PbZrO2Se in P4/mmm
functional: MACE-MPA-0 (machine-learned potential)
polycrystalline shear modulus in the Voigt-Reuss-Hill approximation: 45.28 GPa
Hill Young's modulus EH: 118.2 GPa
C11: 244.2 GPa
C12: 93.85 GPa
C13: 35.21 GPa
C33: 143.8 GPa

SrFe2P2 in I4/mmm
functional: PBEsol
mean atomic volume: 15.9 Å^3/atom

WMoSe4, atomically thin sheet, biaxial strain ε∥ = -0.8%
functional: PBE
E_vac − E_VBM: 5.17 eV

Mn2AlP2 in Cmmm
functional: PBE
mean atomic volume: 15.9 Å^3/atom

InMnBr3 in R3m
functional: PBEsol
remark: not the ground state
magnetization M: 1.00 μ_B/atom

Ag2I3 in R-3c
functional: LDA
remark: doubtful: it relaxed to a cell whose proportions differ from the given one's by over 8%
electronic DOS in a window of about ±0.2 eV centered on the Fermi energy: 0.923 states/eV per atom

BaAlSiH in P3m1, +1% biaxial strain in the (0001) plane
functional: LDA
orientationally averaged effective hole mass (harmonic average): 0.529 mₑ
E_strain: 1.854 meV atom⁻¹
mean in-plane stress (negative in compression): 1.463 GPa

Co in Fm-3m
functional: PBEsol
C12: 200.9 GPa
C44: 169.3 GPa
largest single-site spin moment (m_max): 1.678 μB
VRH Poisson's ratio: 0.293
polycrystalline longitudinal elastic wave velocity vl: 6.602 km/s
transverse sound velocity vt of the polycrystalline aggregate: 3.572 km/s
experiment: C12 = 160 GPa (298 K), C44 = 92 GPa (298 K), Poisson's ratio = 0.337 (β (fcc), 298 K); Co (P63/mmc): longitudinal speed of sound = 5.827 km/s (298 K), transverse speed of sound = 3000 m/s; Co (cubic close-packed (fcc), nanocrystalline, Fm-3m): ordered moment = 1.8 μB (film, 21.6 nm, for Co, 300 K, SQUID magnetometry)

CdGeCS in Pmm2
functional: PBEsol
remark: without LO-TO splitting
top zone-centre optical mode: 721 1/cm

TiZrN2 in P4/mmm
functional: PET-MAD-S 1.6 (machine-learned potential)
lowest optical-branch frequency at the BZ center (negative for an imaginary mode): 197.5 1/cm

BaPtSi3 in I4mm, -0.5% uniaxial strain along [001]
functional: PET-MAD-S 1.6 (machine-learned potential)
lowest optical-branch frequency at the BZ center (negative for an imaginary mode): 115.2 1/cm

Ge2PBr, atomically thin sheet, biaxial strain ε∥ = -2%
functional: PBEsol
calculated minimum direct band gap: 1.174 eV

LaOs3Pb2 in P6/mmm, P = 3 GPa
functional: PBEsol
mean atomic volume: 20.3 Å^3/atom

Ba2ZrTiO6 in Pmm2
functional: PBE
remark: doubtful
orientationally averaged effective hole mass (harmonic average): 1.223 mₑ

TiVO4 in Cmmm, uniaxial strain ε = +3% along [001]
functional: PET-OMat-S (machine-learned potential)
E_strain: 7.291 meV atom⁻¹
uniaxial stress (tension positive): 7.472 GPa

ZGP (ZnGeP2) in I-42d, fixed SnGeP2 cell
functional: LDA
electronic DOS in a window of about ±0.2 eV centered on the Fermi energy: 0.273 states/eV per atom